Crystal  Space group  System  Method  Remark  Result  observed
GeSiC (010) surface  C2/m  3.4 Å slab  r2SCAN meta-GGA  doubtful: it includes the strain energy of another functional's geometry  surface energy 1.08 J/m²  -
Ca3AgAu2PSb2  Pm  -  WC  doubtful: it includes the strain energy of another functional's geometry  formation energy -0.79 eV per atom  -
TaNbN (100) surface  P4/nmm  7.8 Å slab  DFT (PBE)  -  work function 3.68 eV  -
Mo2S3Se  Pm  neutral Mo vacancy (next to 4 S and 2 Se), 36-atom cell  rVV10  -  theoretical widest gap near the Fermi level 0.470 eV; theoretical gap between filled and empty levels 0.120 eV  Mo2S3Se (alloy, P63/mmc): optical gap 1.79 eV (1 layer, photoluminescence)